DFT results

Formula; Symmetry; System; experiment; Functional; Volume per atom [Å3/atom]
tetragonal CSi3; P-4m2, #115; -; -; DFT-r2SCAN; 15
InN; -; at p = 1.5 GPa; InN (P63mc) at ambient pressure: volume = 15.39 Å³/atom (diffraction); DFT-PBEsol; 15
tetragonal Hf2Ge; I4/mcm, #140; +1.5% isotropic strain within the (001) plane; -; DFT-PBEsol; 19
rhombohedral SnPbSSe; R3m, #160; -; -; DFT-PBEsol; 26
KBiS2; R-3m; -; volume = 27.18 Å³/atom (293 K, diffraction); DFT-PBEsol; 27
Au; -; -; volume = 16.96 Å³/atom (diffraction); DFT (LDA); 17
Pt; -; -; volume = 15.08 Å³/atom (diffraction); revPBE; 16
zinc-blende AlP; F-43m; +2% biaxial strain in the (001) plane; -; RPBE; 22
rock-salt HfC; Fm-3m; -; -; DFT-r2SCAN; 12
cubic perovskite TaKO3; -; -; volume = 12.69 Å³/atom (298 K, diffraction); PET-OMat-S (machine-learned potential); 13
MgO; -; at p = 9 GPa; MgO (Fm-3m) at ambient pressure: volume = 9.33 Å³/atom (diffraction); DFT-PBEsol; 9
SnIn2; Fm-3m; -; -; PET-OMAD-S (machine-learned potential); 30
chalcopyrite GaCuSe2; I-42d, #122; -; volume = 21.76 Å³/atom (293 K, diffraction); PET-OMAD-S (machine-learned potential); 21
hexagonal LuTaS2; P-6m2, #187; -; -; DFT-PBEsol; 20
rhombohedral AlF3; -; -; volume = 10.90 Å³/atom (diffraction); DFT-PBEsol; 11
wurtzite GaN; P63mc; -3% biaxial strain in the (0001) plane; unstrained GaN (P63mc): volume = 11.52 Å³/atom (diffraction); SevenNet-0 (machine-learned potential); 11